Calculated properties

[PBE] B2Co4LaSi2 in P-4, No. 81: volume = 12.9 Å³/atom
[r2SCAN] Ir3O7 in Immm, No. 71: volume = 11.9 Å³/atom
[r2SCAN] Ba2NbO6Pu in C2/m, No. 12: largest atomic moment = 4.26 μB, magnetisation = 0.37 T, lead of parallel spins over the best other order = 1 meV per magnetic atom
[HSE06] double perovskite AgBr6Cs2In: theoretical least direct gap = 1.18 eV; vs experimental value: optical gap = 2.36 eV (powder, diffuse reflectance)
[r²SCAN+U] NiPuCl6 in R-3: shear modulus = 18.1 GPa, Young's modulus = 43.9 GPa
[HSE06] LiTiPtIn in F-43m: theoretical least direct gap = 1.95 eV
[PBEsol+DMFT at 1200 K] tetragonal spinel MnO4V2 in I4_1/a, No. 88, double counting: following, kelvin: 1200: magnetic ions' share of the states at the poorer edge of the gap by DMFT, taken as 0 if there is no gap or a wide band sets it = 85 %
[r2SCAN] hexagonal GaInO3 in P6_3/mmc, No. 194: net moment = 0.00 μB/atom
[r2SCAN] Ir2RuS4 in C2/m, No. 12 (remark: the magnetic order is undecided): net moment = 0.00 μB/atom
[r2SCAN] AlF6LiMg in R3, No. 146: net moment = 0.00 μB/atom
[r2SCAN] CuMn5O8 in I-4m2, No. 119: energy of formation = -1.88 eV/atom
[r²SCAN+rVV10] ClF2 in P-1: volume = 16.4 Å³/atom
[PBE] CaMgO6Si2 diopside, nonmagnetic calculation: volume = 11.4 Å³/atom; vs experimental value: CaMgO6Si2 (C2/c): volume = 10.98 Å³/atom (diffraction)
[PBE] AlB2-type B2Cr: volume = 7.7 Å³/atom; vs experimental value: volume = 7.82 Å³/atom (diffraction)
[r²SCAN+U, with Eu²⁺ and U = 5 eV] Eu3(AsO4)2 in R-3m: position of the lowest empty 4f level by r2SCAN+U = 13.3 eV, position of the highest filled 4f level by r2SCAN+U = 2.7 eV
[HSE06] Ag2BaHg2O4 in P4/nbm, No. 125: theoretical band gap = 1.06 eV
[r2SCAN] TiV2H6 in Immm: energy of formation = -0.36 eV/atom
[r²SCAN+U] Cl2Mn9O8 in C2/m, No. 12: energy of formation = -1.88 eV/atom
[HSE06] cubic perovskite CdCl3Cs: theoretical least direct gap = 3.82 eV; vs experimental value: CdCl3Cs (P63/mmc): optical gap = 4.75 eV (optical absorption)
[r2SCAN] CuF5K in P-1, No. 2: volume = 13.8 Å³/atom
[r²SCAN+U] LiFe2O2(PO4) in C222: theoretical least direct gap = 2.07 eV
[r2SCAN] AsLiO4Rb2 in Cmc2_1, No. 36: density = 3.93 g/cm³, energy above competing phases = -8 meV/atom, cohesive energy = 4.11 eV/atom
[r2SCAN] Ge5La3Pt2 in Cmcm, No. 63 (remark: the magnetic order is undecided): net moment = 0.00 μB/atom
[r²SCAN+U] Ac2NiO4 in I4/mmm, No. 139: net moment = 0.00 μB/atom
[the Hubbard-I limit (on PBEsol, with multiplets scaled to measurement)] KO2Yb in R-3m, No. 166: valence of the lanthanide in the Hubbard-I limit = 3, charge-transfer energy from the filled bands to the 4f shell = 4.0 eV
[r2SCAN] La2MoO6 in I4_1/acd, No. 142: volume = 15.0 Å³/atom; vs experimental value: La2MoO6 (I-42m): volume = 14.85 Å³/atom (diffraction)
[G0W0@r²SCAN, before the exciton] GeMg2O4 in Fd-3m, No. 227: theoretical band gap by G0W0, before the exciton = 6.52 eV
[r²SCAN+rVV10] La2Os2I in P63/mmc: density = 9.10 g/cm³, energy above competing phases = -40 meV/atom, cohesive energy = 6.08 eV/atom, states at Fermi level = 1.16 per eV per atom
[HSE06] BrLuSe in Pmmn, No. 59: theoretical band gap = 3.12 eV
[r2SCAN] AlCuS2 in P6_3mc, No. 186: volume = 16.4 Å³/atom; vs experimental value: AlCuS2 (I-42d): volume = 18.57 Å³/atom (diffraction)
[r2SCAN] Cl2Mg in Pa-3, No. 205: density = 2.61 g/cm³, energy above competing phases = 115 meV/atom; vs experimental value: Cl2Mg (R-3m): density = 2.3 g/cm³ (298 K)
[r2SCAN] Cd2La4OsY2 in Immm, No. 71: volume = 30.7 Å³/atom